Calculated properties

modified spinel dimagnesium silicate
functional: rigid-ion Morse (force field)
atomic volume: 9.9 Å³/atom
experimental value: volume 9.61 Å³/atom (diffraction)

TaPt intermetallic [No. 63], under biaxial strain of +3% in the (010) plane
functional: DFT (r2SCAN)
atomic volume: 17.2 Å³/atom

Au2CuSbSe4 [No. 121]
functional: r2SCAN+D4
atomic volume: 25.1 Å³/atom

Si3C2Ge [Cm]
functional: DFT (r2SCAN)
atomic volume: 14.0 Å³/atom

potassium indium niobium oxide (K3InNb2O8) [No. 164]
functional: DFT (PBEsol)
atomic volume: 16.5 Å³/atom

YZnGa intermetallic [No. 186], at 12 gigapascals
functional: DFT (PBEsol)
atomic volume: 17.3 Å³/atom

Cs2AgTlCl2F4 [I4/mmm]
functional: r2SCANh
atomic volume: 23.4 Å³/atom

La2PdPt intermetallic [No. 38]
functional: PET-OMAD-S (machine-learned potential)
remark: doubtful: it relaxed to a cell whose proportions differ from the given one's by over 8%
atomic volume: 24.6 Å³/atom

lanthanum manganese zinc nitride (La6MnZnN2) [No. 139], under biaxial strain of -2.4% in the (110) plane
functional: DFT (PBEsol)
atomic volume: 22.5 Å³/atom

La3CuSnSe7 [P63], -3% uniaxial strain along [11-20]
functional: r2SCAN+rVV10
atomic volume: 26.0 Å³/atom

Al3PSb2 [No. 119], under biaxial strain of -3% in the (001) plane
functional: DFT (r2SCAN)
atomic volume: 25.4 Å³/atom

copper gold indium telluride (CuAuIn2Te4) [No. 82]
functional: DFT (PBEsol)
atomic volume: 31.0 Å³/atom

gallium monosulfide [No. 166], -1% axial strain in the [0001] direction
functional: PET-OMat-S+D3(BJ) (machine-learned potential)
atomic volume: 21.3 Å³/atom
experimental value: unstrained GaS (P63/mmc): volume 21.57 Å³/atom (diffraction)

TaMoCN [No. 31]
functional: DFT (PBEsol)
atomic volume: 10.3 Å³/atom

BaMg6Al2 intermetallic [No. 123]
functional: PBEsol+D3(BJ)
atomic volume: 23.5 Å³/atom

Ca2In intermetallic [No. 139]
functional: PET-MAD-S 1.6 (machine-learned potential)
atomic volume: 33.3 Å³/atom
experimental value: Ca2In (Pnma): volume 32.53 Å³/atom (diffraction)